Calculated properties

[r2SCAN+rVV10] RbSb (space group P21/c): volume = 41 Å³ per atom [observed: volume = 41.24 Å³/atom (293 K, diffraction)]
[r2SCAN] Fe2Co2NiAl5 (space group R-3m): volume = 11 Å³ per atom
[r2SCAN] pyrochlore La2Ce2O7: volume = 16 Å³ per atom
[r2SCAN+rVV10] KPtGa4Ge2 (space group Pmm2): volume = 20 Å³ per atom
[r2SCAN+rVV10] Mg2TeSe (space group P-6m2): volume = 23 Å³ per atom
[r2SCAN] Mg2Nb3N5 (space group C2/m): volume = 10 Å³ per atom
[r2SCANh] Zn16OsSi15N32 (space group P1): volume = 10 Å³ per atom
[r2SCAN] MgNiPt5Au3 (space group C2/m): volume = 16 Å³ per atom
[r2SCAN] Ni6Cu3Ga2Si (space group P-3m1): volume = 11 Å³ per atom
[r2SCAN+rVV10] Ge2TeI2 (space group R-3m): volume = 32 Å³ per atom
[r2SCAN] YAlBr6 (space group P-1): volume = 36 Å³ per atom
[r2SCAN+rVV10] NaNbTe2 (space group P2_1/m): volume = 25 Å³ per atom